Computed values

Task: estimate the HISS result for Rb2Zn3(SeO3)4 in P2_1/c, #14 (single point on the r2SCAN geometry).
Answer: calculated band gap 6.3 eV

Q: What does r²SCAN+D4 give for Cs2AgBiCl6 double perovskite in Fm-3m, #225?
A: The isotropic shear modulus is 11.0 GPa, the isotropic Young's modulus is 29.3 GPa, the isotropic Poisson's ratio is 0.335, the elastic constant C11 is 49.4 GPa, the elastic constant C12 is 19.7 GPa and the elastic constant C13 is 19.7 GPa.
Experimentally, it has a C11 of 42.8 GPa (single crystal, 293 K, Brillouin light scattering) and a C12 of 21.2 GPa (single crystal, 293 K, Brillouin light scattering).